Sr2Cr3As2O2 in I-4m2, -2% biaxial strain in the (001) plane | HSEsol | magnetic moment per atom: 0.37 μ_B/atom
SnNi10Ge in C2/m | r²SCAN-L (remark: doubtful: the cells may be in different spin or electronic states, so their differences needn't come from the stated change) | magnetic moment per atom: 0.21 μ_B/atom
RuLa2KO6 in C2/m | r2SCAN (remark: not the ground state) | magnetic moment per atom: 0.30 μ_B/atom
VMnRu2 in P4/mmm | optB86b-vdW | magnetic moment per atom: 0.89 μ_B/atom
tetragonal Heusler Rh2FeSb | PBEsol | magnetic moment per atom: 0.82 μ_B/atom [observed: Rh2FeSb (phase not stated): saturation moment per atom 0.7 μB (77 K, in 7 kOe)]
VGdO4 in P4/nbm, -1% strain applied along the [110] axis | optB86b-vdW+U+SOC | magnetic moment per atom: 1.16 μ_B/atom
NiPt in R-3m | r2SCAN | magnetic moment per atom: 0.56 μ_B/atom [observed: Ni0.5Pt0.5 (alloy, Fm-3m): saturation moment per atom 0.22 μB (average moment per atom)]
AuNiPd4 in P4/mmm | PBEsol (remark: doubtful) | magnetic moment per atom: 0.31 μ_B/atom
AgNi3Co2 in P4/mmm, under biaxial strain of +1.5% in the (001) plane | rVV10 | magnetic moment per atom: 0.87 μ_B/atom
AlZn2PdGd in Imm2 | HSEsol | magnetic moment per atom: 1.48 μ_B/atom
1T-VSe2, under +4.5% shear between [1-100] and [11-20] | HSE06+D3(BJ) (remark: doubtful: the cells may be in different spin or electronic states, so their differences needn't come from the stated change) | magnetic moment per atom: 0.38 μ_B/atom
Rh2Pt5Ni in I4/mmm | PBEsol | magnetic moment per atom: 0.23 μ_B/atom
AgNi4 in Immm | GAM | magnetic moment per atom: 0.51 μ_B/atom
NiCo4 in Immm, under biaxial strain of +2.4% in the (100) plane | PBEsol | magnetic moment per atom: 1.45 μ_B/atom
Ta2Ti3N5 in P-6m2, on the lattice of Ta2W3N5 | PBEsol (remark: doubtful: two programs disagree under PBEsol) | magnetic moment per atom: 0.15 μ_B/atom
wolframite-type NiMoO4 in P2/c, +2.4% uniaxial strain along [100] | r²SCAN+rVV10 (remark: not the ground state) | magnetic moment per atom: 0.33 μ_B/atom
VAu in P4/nmm, on the lattice of TiAu | LDA | magnetic moment per atom: 0.00 μ_B/atom
Ga2CrS4 in P-3m1 | LDA+U | magnetic moment per atom: 0.56 μ_B/atom
Ba2CuNiO4 in C2/m, -1% biaxial strain in the (001) plane | TASK | magnetic moment per atom: 0.13 μ_B/atom
VPt2Ga in Fm-3m, on the lattice of VNi2Ga | PBEsol | magnetic moment per atom: 0.26 μ_B/atom
Pd7Co in Fm-3m | PBEsol (remark: doubtful) | magnetic moment per atom: 0.50 μ_B/atom
Fe8Pd in I4/mmm | PBEsol | magnetic moment per atom: 2.24 μ_B/atom
FePt2Ni in P4/mmm | r2SCAN | magnetic moment per atom: 1.29 μ_B/atom
α-O in C2/m, under 4.5 GPa pressure | MN15-L | magnetic moment per atom: 1.00 μ_B/atom